Simulation summary

monoclinic CdZn₃Hg₂S₅Se (Cm, No. 8), +2.4% isotropic strain within the (001) plane by hybrid DFT (HSE06) -> mean atomic volume 23.9 A^3/atom
BeO (Pm-3n) by r2SCAN+rVV10 -> mean atomic volume 8.3 A^3/atom [expt.: BeO (P63mc): volume 6.90 Å³/atom (diffraction)]
A15 trimolybdenum silicide (Pm-3n, No. 223) by PET-OMAD-S (machine-learned potential) (remark: without LO-TO splitting) -> highest Γ-point phonon frequency 340 cm^-1
orthorhombic YScGe₂ (Amm2, No. 38) by TPSS -> density of states within about 0.2 eV of the Fermi energy 0.507 states/eV per atom, average vF 4.537 10⁵ m/s
AgCu2AuSn2 (I4mm), +1.8% shear strain between [110] and [001] by DFT (PBEsol) -> density of states within about 0.2 eV of the Fermi energy 0.298 states/eV per atom, energy relative to the unstrained structure 0.380 meV per atom, shearing stress (τ) 0.382 GPa
trigonal TiMo₂S₄Se₂ (P-3m1, No. 164) by vdW-DF-cx (remark: doubtful: it includes the strain energy of another functional's geometry) -> ΔHf -1.02 eV atom⁻¹
tetragonal CdPt₅As (P4/mmm, No. 123), at the lattice parameters of CdPt₅P by HSE12 -> lowest zone-centre optic mode frequency (negative when imaginary) 76.16 cm^-1
orthorhombic ordered Sc₀.₂₅Ga₀.₂₅Al₀.₅N (Cmmm, No. 65) by PET-OMat-S (machine-learned potential) -> bulk elastic modulus 228 GPa
tetragonal VPd₇ (I4/mmm, No. 139) by MEAM (force field) -> second-order elastic constant C44 80.98 GPa, ν_VRH 0.374, longitudinal acoustic velocity (polycrystalline average) 5.014 km s⁻¹, polycrystalline transverse sound velocity 2.246 km s⁻¹, θD from elastic constants 308.6 K
hexagonal Ti₄PbGe (P-6m2, No. 187) by MACE-MPA-0 (machine-learned potential) -> formation energy referenced to the P63/mmc phases of Ti₂Ge and Ti₂Pb 44.28 meV per atom
Ta4Ti3 (P6/mmm) by DFT (PBEsol) -> bulk elastic modulus 160 GPa
orthorhombic BeZnS₂ (Pmn2₁, No. 31) by DD-RSH-CAM -> computed smallest direct gap 4.522 eV
CsNaBr2 (R-3m), at 3 GPa by HISS -> computed smallest direct gap 5.886 eV
LiRhSe2 (R-3m) by rSCAN -> optical transition energy (median) 2.594 eV
cubic indium(III) nitride by DFT (PBEsol) -> average lattice thermal conductivity at room temperature 114.3 W/m-K, orientation-averaged phonon thermal conductivity at room temperature for isotopically pure material 115.7 W/m-K [expt.: InN (P63mc): thermal conductivity 1.2 W/(cm K)]
rhombohedral ordered In₀.₂₅Ga₀.₇₅P₀.₇₅As₀.₂₅ (R3m, No. 160) by DFT (PBEsol) (remark: without LO-TO splitting) -> highest Γ-point phonon frequency 362 cm^-1